cubic CaCdCo4O8 in No. 216, -1% (001) biaxial strain; PBE; density: 5.672 g/cm³; mean distance to the nearest neighbour: 1.971 Å; shortest distance from Co to its first shell of neighbours: 1.934 Å; longest distance from Co to its first shell of neighbours: 1.967 Å; strain normal to the (001) plane: 1.552 %
tetragonal Sr2HfRuO6 in No. 123, under 2 GPa pressure; PBE (remark: doubtful); density of states within about 0.2 eV of the Fermi level: 0.367 states/eV per atom; spin polarisation near the Fermi level: -0.08 %; largest spin moment on one atom: 1.032 μB
rhombohedral V5CN4 in No. 166, under 6 GPa pressure; LDA; density of states within about 0.2 eV of the Fermi level: 0.718 states/eV per atom
ordered Zr0.5Ti0.5Te2, two-dimensional (2D) nanosheet, under an in-plane biaxial strain of +1.5%; PBEsol; mean distance to the nearest neighbour: 2.792 Å; height between the outermost atoms: 3.562 Å; shortest distance from Te to its first shell of neighbours: 2.774 Å; longest distance from Te to its first shell of neighbours: 2.868 Å
GaTe in P63/mmc; rev-vdW-DF2 (remark: doubtful); volume: 31 Å³ per atom [observed: GaTe (C2/m): volume 29.94 Å³/atom (diffraction)]
hexagonal ordered Zr2Al0.5In0.5 in No. 187; rSCAN; density of states within about 0.2 eV of the Fermi level: 0.932 states/eV per atom
alpha-Zr in P63/mmc; r2SCAN (remark: doubtful); mean Fermi velocity: 3.527 10⁵ m/s
rock salt CdTe in No. 225; PBE; bulk modulus: 47 GPa [observed: bulk modulus 68.7 GPa (6-coordinate, high-pressure phase)]